Within LDA+U, Er1 S2 (P4/nmm) (remark: doubtful: the run may have ended in a false, metastable or unconverged electronic or spin state) is found to have a density of states within about 0.2 eV of the Fermi level of 0.696 states/eV per atom and a spin polarisation near the Fermi level of -80.87 %.
Cu1 Zn1 (R-3m) (biaxially strained by +1.5% in the (0001) plane) was studied in MACE-MPA-0 (machine-learned potential), where its energy relative to the unstrained cell equals 3.297 meV/atom and its mean in-plane stress, positive in tension equals 2.597 GPa.
ordered Mg0.5Cd0.5Te (P-4m2) (under uniaxial strain of -0.8% in the [001] direction) was studied in PBE, where its calculated smallest direct gap equals 1.387 eV.
Within MACE-MPA-0 (machine-learned potential), In3 K1 P4 Sr1 (P-43m) (remark: without LO-TO splitting) is found to have a highest zone-center phonon frequency of 370 cm⁻¹.
Co1 Cu8 Ni3 (Pm-3m) was studied in SevenNet-l3i5 (machine-learned potential), where its volume equals 13.6 Å³ per atom.
Within PBE, C1 Nb1 Ti1 (P3m1) is found to have a volume of 13.6 Å³ per atom.
Within PBE, As1 O4 V1 (Cmcm) is found to have a lattice constant a of 5.501 Å, a lattice constant b of 8.174 Å, a lattice constant c of 6.442 Å, a density of 4.354 g/cm³ and a mean distance to the nearest neighbour of 1.764 Å.
Within PBEsol, a nanosheet of ordered W0.75Mo0.25S2 (uniaxial strain of +2% in the sheet plane, transverse to the shortest primitive vector, no Poisson relaxation) is found to have an electron affinity of 4.11 eV.
Within r2SCAN, Ga1 N6 Sc4 Y1 (Cm) (biaxially strained by +0.5% in the (100) plane) is found to have a hole mass (harmonic mean over directions) of 0.429 m_e, an energy relative to the unstrained cell of 0.682 meV/atom and a mean in-plane stress, positive in tension of 2.139 GPa.
trigonal Te (P3121) (-2% biaxial strain in the (0001) plane) was studied in PBE, where its energy relative to the unstrained cell equals 2.372 meV/atom and its mean in-plane stress, positive in tension equals -0.547 GPa.
Within LDA, AlB2-type ZrB2 is found to have a volume of 9.9 Å³ per atom. Experimentally, it has a volume of 10.18 Å³/atom (diffraction).
ordered Ta0.75Nb0.25C (Cmmm) was studied in PET-OMat-S (machine-learned potential), where its shear modulus (Hill average) equals 175.5 GPa and its Young's modulus (Hill average) equals 442.7 GPa.
Ag1 In1 S1 Te1 (I2_12_12_1) (under uniaxial strain of -0.75% in the [010] direction) was studied in PBE+D3, where its energy relative to the unstrained cell equals 0.124 meV/atom and its uniaxial stress, positive in tension equals -0.184 GPa.
Pb2 S3 Sn1 (I4/mmm) was studied in PET-MAD-S 1.6 (machine-learned potential), where its formation energy equals -0.61 eV per atom.
MnAl2O4 spinel (Fd-3m) (biaxially strained by -1.6% in the (001) plane) was studied in rigid-ion Morse (force field), where its energy relative to the unstrained cell equals 2.567 meV/atom and its mean in-plane stress, positive in tension equals -2.721 GPa.
Hg1 I1 P1 Zn1 (Pmm2) (biaxially strained by -2% in the (001) plane) was studied in PBEsol, where its lattice constant a equals 4.028 Å, its lattice constant b equals 4.339 Å, its lattice constant c equals 6.300 Å, its density equals 6.392 g/cm³, its mean distance to the nearest neighbour equals 2.446 Å and its shortest distance from Zn to its first shell of neighbours equals 2.302 Å.